Computed values

PBE run on HfFeCrGe2 (Pbcm, No. 57) finished: maximum local spin moment = 0.250 μ_B
PBEsol run on cubic lead hafnium oxide, started as Pmmm finished: ΔHf = -2.6 eV/atom
MACE-MPA-0 (machine-learned potential) run on MgZnGe2O6 (R3) finished: second-order elastic constant C44 = 48.69 GPa, Poisson's ratio (Voigt–Reuss–Hill average) = 0.302, polycrystalline P-wave velocity = 6.895 km s⁻¹, isotropic aggregate VS = 3.675 km s⁻¹, Debye temperature derived from elastic moduli = 563.5 K
r²SCAN+rVV10 run on β-HgS (F-43m) finished: VRH shear modulus G = 13.29 GPa, E_VRH = 37.18 GPa, second-order elastic constant C11 = 70.35 GPa, second-order elastic constant C12 = 56.81 GPa, second-order elastic constant C44 = 20.82 GPa, Poisson's ratio (Voigt–Reuss–Hill average) = 0.399 [experimental value: C11 81.3 GPa (cubic), C12 62.2 GPa (cubic), C44 26.4 GPa (β, 300 K)]
PBEsol run on MoP (P-6m2), -1% biaxial strain in the (0001) plane finished: calculated band gap = 0.0 eV [experimental value: unstrained MoP (P-6m2): band gap 0 eV (a metal, no gap)]
PET-OMat-S (machine-learned potential) run on NiSbSe4 (P2/m, No. 10) (remark: doubtful: it relaxed to a cell whose proportions differ from the given one's by over 8%) finished: VRH shear modulus G = 10.89 GPa, E_VRH = 28.46 GPa
PET-OMat-S (machine-learned potential) run on Cu3Ba2LuO6 (P4/mmm, No. 123), +2.4% uniaxial strain along [001], other dimensions held finished: strain energy = 2.762 meV/atom, σ_uniaxial (tensile > 0) = 2.398 GPa
LDA run on In2Sc5N7 (R-3m, No. 166) (remark: doubtful: the gap is so narrow that the bands may be inverted) finished: electron band mass = 0.32 mₑ
r2SCAN run on HgCdO2 (P4/mmm, No. 123) finished: DOS near EF (about ±0.2 eV) = 0.138 states/eV per atom
LAK run on PtVSe4 (P2/m, No. 10) finished: DOS near EF (about ±0.2 eV) = 0.457 states/eV per atom, spin polarization near the Fermi level = 48.83 %, maximum local spin moment = 1.581 μ_B
r2SCAN run on dibismuth tritelluride, 2D form finished: E_vac − E_VBM = 5.7 eV
HSE06@PBE run on SnSi7C8 (P3m1, No. 156) finished: calculated band gap = 1.7 eV
r2SCAN run on RuHf (Pm-3m, No. 221), on the lattice of HfCo finished: second-order elastic constant C44 = 106.1 GPa, Poisson's ratio (Voigt–Reuss–Hill average) = 0.295, polycrystalline P-wave velocity = 5.475 km s⁻¹, isotropic aggregate VS = 2.951 km s⁻¹, Debye temperature derived from elastic moduli = 390.8 K
PBE run on delafossite AlAuO2 (R-3m, No. 166) (remark: without LO-TO splitting) finished: top zone-centre optical mode = 675 1/cm
PBE run on SnHfGeSi3N8 (Pm, No. 6), at 3 GPa (remark: doubtful) finished: hole effective mass mh* harmonically averaged over directions = 1.523 mₑ
PBE run on L12 FeNi3 finished: DOS near EF (about ±0.2 eV) = 0.736 states/eV per atom, average band velocity magnitude at EF = 3.001 10⁵ m/s, spin polarization near the Fermi level = -57.94 %, maximum local spin moment = 2.864 μ_B [experimental value: ordered moment 3 μB (for Fe, ordered alloy, approximate value, neutron scattering)]
PBEsol run on 2H-carborundum finished: ΔHf = -0.3 eV/atom [experimental value: SiC (cubic, F-43m): formation enthalpy -65 kJ/mol]
PBEsol run on GeSn4S5 (I4/mmm) finished: V/N = 23 Å³ per atom
RPBE run on Al2PAs (R3m, No. 160), +3% biaxial strain in the (0001) plane finished: strain energy = 19.32 meV/atom, average in-plane stress (tensile positive) = 4.358 GPa
PBE+D3 run on SnCs4PI3 (P-6m2, No. 187), +1% uniaxial strain along [0001] (remark: doubtful) finished: strain energy = 0.786 meV/atom
PBEsol run on L10 FeNi (P4/mmm), +1% biaxial strain in the (001) plane finished: out-of-plane strain ε⊥ for the (001) orientation = -0.987 %
LDA run on GaInCu2S4 (I-4, No. 82) finished: calculated band gap = 0.2 eV
PBE run on TmFe4P2 (P42/mnm) finished: ΔHf = -0.7 eV/atom
PET-MAD-S 1.6+D3(BJ) (machine-learned potential) run on titanium(IV) oxide (P6_222, No. 180), +1.5% shear strain between [1-100] and [11-20] finished: strain energy = 0.219 meV/atom, τ_shear = 0.252 GPa